First-principles data

Q: What does PBEsol give for rhombohedral double perovskite TaBiBa$_2$O$_6$ (at 6 GPa)?
A: The cell volume per atom is 15.0 A^3/atom.

Task: estimate the r²SCAN result for BaAg2SbSi (I4mm).
Answer: cell volume per atom 24.5 A^3/atom

Q: What does HISS give for Al$_8$Ir (I4/mmm, No. 139) (ε$_{biax}$ = -1.5% in the (110) plane)?
A: The cell volume per atom is 14.9 A^3/atom.

Q: What does SevenNet-0+D3(BJ) (machine-learned potential) give for β-Mg2P2O7 (C2/m)?
A: The cell volume per atom is 10.7 A^3/atom.
As measured, it has a volume of 10.69 Å³/atom (diffraction).

Q: What does PET-OMat-S (machine-learned potential) give for platinum manganese (Amm2, No. 38) (remark: not the ground state)?
A: The cell volume per atom is 15.1 A^3/atom.
As measured, MnPt (P4/mmm) has a volume of 13.79 Å³/atom (diffraction).

Task: estimate the PET-OMAD-S+D3(BJ) (machine-learned potential) result for hexagonal tripotassium bismuthide (P6$_3$/mmc, No. 194) (at 4 GPa).
Answer: cell volume per atom 33.1 A^3/atom
Experimentally, K3Bi (P63/mmc) at ambient pressure has a volume of 45.17 Å³/atom (diffraction).

Task: estimate the r²SCAN result for Ga$_3$BN$_2$P$_2$ (P3m1, No. 156) (at 3 GPa).
Answer: cell volume per atom 13.8 A^3/atom

Task: estimate the HSE06 result for Ga$_2$Hf$_2$C (R$\bar{3}$m, No. 166).
Answer: cell volume per atom 17.5 A^3/atom

Q: What does PBEsol give for Sn$_3$Cu$_2$Ag$_7$ (P3m1, No. 156)?
A: The cell volume per atom is 18.0 A^3/atom.

Task: estimate the HSE06+D3 result for Bi$_4$S$_2$TeSeCl$_4$ (Cm, No. 8).
Answer: cell volume per atom 30.5 A^3/atom

Task: estimate the Stillinger-Weber (force field) result for Zn$_2$Cd$_5$Se$_7$ (R3m, No. 160).
Answer: cell volume per atom 26.1 A^3/atom

Task: estimate the SevenNet-0 (machine-learned potential) result for Al$_4$Pt$_5$Mg (P4/mmm, No. 123).
Answer: cell volume per atom 15.1 A^3/atom

Task: estimate the CHGNet 0.3.0+D3(BJ) (machine-learned potential) result for diantimony tritelluride (P$\bar{3}$m1, No. 164) ([1$\bar{1}$00] axis strained uniaxially by +2%).
Answer: cell volume per atom 31.5 A^3/atom
In experiments on unstrained Sb2Te3 (R-3m), the volume is 31.24 Å³/atom (diffraction).

Q: What does PET-OMat-S (machine-learned potential) give for NaAlS2 (I-42d)?
A: The cell volume per atom is 23.2 A^3/atom.

Task: estimate the PBEsol result for RuBiF$_6$ (R$\bar{3}$, No. 148).
Answer: cell volume per atom 15.1 A^3/atom

Q: What does HSE06 give for BaMgSn2O6 (R3)?
A: The cell volume per atom is 13.2 A^3/atom.